Simulation summary

Formula, Symmetry, Case, Method, Result, measured
HfGe3O8, P2/c, -, DFT-r2SCAN, E_form -2.23 eV atom⁻¹, -
CuSi4P3, Cm, "neutral V_{Cu} defect, Cu-rich regime", DFT-r2SCAN, E_form 1.46 eV, -
caesium hydride, Pm-3m, -, r2SCAN+rVV10, mass density 4.17 g/cm3; E_compound − E_competing phases -80 meV per atom; crystal binding energy relative to isolated atoms 1.86 eV atom⁻¹, "CsH (Fm-3m): density = 3410 kg/m³, or 3.41 g/cm³ (298 K), cohesive energy = 82 kcal/mol, or 1.78 eV per atom (atomization energy per formula unit)"
NbZrBaRbO6, P4_2/mmc, -, DFT-r2SCAN, magnetic moment 0.00 Bohr magnetons per atom, -
Mg9CaSi10As20, I-4, -, DFT-r2SCAN, E_form -0.43 eV atom⁻¹, -
TaSrCs2O3F3, R3m, -, DFT-r2SCAN, magnetic moment 0.00 Bohr magnetons per atom, -
Li3Pd2H3, I4/mmm, -, DFT-r2SCAN, shear modulus μ 30 GPa; Young's modulus 76 GPa, -
AgCaPO4, Cmcm, -, DFT-r2SCAN, mass density 4.49 g/cm3; E_compound − E_competing phases 21 meV per atom; crystal binding energy relative to isolated atoms 5.20 eV atom⁻¹, -
hafnium copper silicide HfCu2Si2, P-3m1, -, DFT-r2SCAN, E_form -0.20 eV atom⁻¹, -
Al3Li2NaSb2Te2Br2, P3m1, -, r2SCAN+rVV10, mass density 3.76 g/cm3; E_compound − E_competing phases 113 meV per atom; crystal binding energy relative to isolated atoms 3.26 eV atom⁻¹; total DOS at the Fermi energy 0.20 per eV per atom, -
platinum germanide Pt11Ge6, P-4m2, -, DFT-r2SCAN, E_form -0.40 eV atom⁻¹, -
lithium aluminum tin fluoride LiAlSn2F12, P-1, -, DFT-r2SCAN, volume per atom 12.4 Å³ per atom, -
Zr2TaC2, C2/c, (10-1) surface, DFT-r2SCAN, specific surface energy 1.99 J m⁻², -
lanthanum bismuth niobium oxide La12BiNb3O28, Pm, -, DFT-HSE06, E_form -3.25 eV atom⁻¹, -
BaAl2Te4, Fddd, -, r2SCAN+rVV10, volume per atom 35.4 Å³ per atom, BaAl2Te4 (P4/nbm): volume = 34.77 Å³/atom (diffraction)
Ca2BiI, R-3m, -, r2SCAN+rVV10, volume per atom 35.1 Å³ per atom, -